Calculated properties

Cr2Se4Zn [Fd-3m]; r²SCAN+D3 (remark: D3 may have made this false); magnetization M 0.9 μB per atom; vs observed: saturation moment per atom 0.8571 μB (spinel, 2 K, magnetisation)
CdNa2S4Sn [C2]; HSE06 hybrid DFT; calculated direct band gap 3.07 eV
L12 YPd3 [Pm-3m]; HSE06 hybrid DFT; V/N 17 Å³ per atom; vs observed: volume 16.74 Å³/atom (diffraction)
MnO4V2 [Fd-3m]; r²SCAN+D4; elastic tensor component C33 218 GPa; elastic tensor component C44 65.7 GPa; elastic tensor component C66 65.7 GPa